Hf3InP (Cmcm) (+2.4% uniaxial strain along [010], other dimensions held) was studied in GGA-PBEsol, where its calculated E_gap equals 0.00 eV. Within rVV10, arsenic (As) (Pm-3m) (remark: doubtful) is found to have a compression modulus of 72 GPa. When As (R-3m) is measured, the bulk modulus is 41.2 GPa (single crystal, single-crystal X-ray diffraction in helium at room temperature). Within GGA-PBEsol, ZrInAl2 (P4/mmm) (remark: doubtful) is found to have an average v_F of 6.156 10⁵ m/s. Within HSE06, AgZnGaS₃ (Cm) (+2% biaxial strain in the (001) plane, other dimensions held) (remark: doubtful) is found to have a directionally averaged hole effective mass (harmonic mean) of 1.144 m0. Mg₇S₂Te₅ (R3m) was studied in GGA-PBEsol, where its E_form equals -0.94 eV/atom. PtRhNiAl₃ (P4mm) (+2.4% uniaxial strain along [110], other dimensions held) was studied in r²SCAN, where its DOS within ~0.2 eV of E_F equals 0.375 states/eV per atom, its E(ε) − E(0) equals 6.984 meV atom⁻¹ and its stress along the uniaxial loading direction (positive for tension) equals 6.887 GPa. CrWP₈ (C2) was studied in PET-OMat-S (machine-learned potential), where its polycrystalline shear modulus in the Voigt-Reuss-Hill approximation equals 77.22 GPa, its Young's modulus (Voigt–Reuss–Hill average) equals 191.2 GPa, its Poisson's ratio (Voigt–Reuss–Hill average) equals 0.238, its longitudinal sound velocity v_l (polycrystalline) equals 6.618 km s⁻¹, its polycrystalline shear wave velocity equals 3.881 km s⁻¹ and its elastic Debye temperature θ_D equals 512.0 K. Within GGA-PBEsol, Ca₃In₃Si₂TaO₁₄ (P321) (on the lattice of Ca3Ga3Si2TaO14) (remark: doubtful) is found to have a directionally averaged hole effective mass (harmonic mean) of 1.188 m0. Within GGA-PBEsol, indium monoarsenide (InAs) (Cmcm) is found to have a DOS within ~0.4 eV of E_F of 0.361 states/eV per atom. KRbCd₂Ir₂Cl₁₂ (C2) was studied in HSE06, where its calculated minimum direct band gap equals 3.825 eV. reidite (zirconium(IV) silicate) (I4₁/a) (at 8 GPa) was studied in GGA-PBEsol, where its optical transition energy (median) equals 9.422 eV. Within PET-MAD-S 1.6 (machine-learned potential), K₂CdSiSe₄ (I-42m) is found to have a lowest zone-center optical phonon frequency (negative if imaginary) of 42.62 cm⁻¹.